Calculated properties

compound  space group  theory  result  expt.
Li3NiCoMnO6  C2  revPBE  a 5.047 Å; b lattice parameter 8.695 Å; c 5.109 Å; unit-cell angle β 109.36 °  -
orthorhombic NiSO4  Cmcm, #63  r2SCANh  a 5.151 Å; b lattice parameter 7.836 Å; c 6.295 Å  a = 5.155, b = 7.842, c = 6.338 Å (diffraction, on the paper's own axes)
C15 TmPt2  -  AM05  a 7.530 Å  a = 7.556 Å (MgCu2 type (C15))
Heusler Co2TiAl  -  vdW-DF3-opt2  a 5.789 Å  a = 5.849 Å
tetragonal Sr2ZnSn2OS6  P-42_1m, #113  revPBE  a 9.884 Å; c 6.503 Å  a = 9.664, c = 6.33 Å (tetragonal)
Tl3TaS4  I-43m  optB86b-vdW  a 7.672 Å  a = 7.67 Å (diffraction)
tetragonal Ca12Al14O33  I-4, #82  vdW-DF-cx  a 12.024 Å; c 11.925 Å  -
rhombohedral AgAsSe2  R-3m, #166  r2SCANh  a 3.888 Å; c 19.639 Å  a = 3.915, c = 20.376 Å (diffraction)
tetragonal Rh2TiSn  I4/mmm, #139  RPBE  a 4.179 Å; c 7.415 Å  -
orthorhombic YNiSi3  Cmmm, #65  r2SCAN0  a 3.902 Å; b lattice parameter 20.838 Å; c 3.935 Å  a = 3.93, b = 21.021, c = 3.96 Å (single crystal, single-crystal X-ray diffraction, on the paper's own axes)
orthorhombic Ba3Gd2P4S16  Pbcn, #60  rev-vdW-DF2  a 19.087 Å; b lattice parameter 10.264 Å; c 12.650 Å  a = 19.127, b = 10.28, c = 12.648 Å (293 K, diffraction, on the paper's own axes)
rock-salt KI  -  HSEsol  a 7.024 Å  a = 7.052 Å (NaCl structure, x-ray diffraction)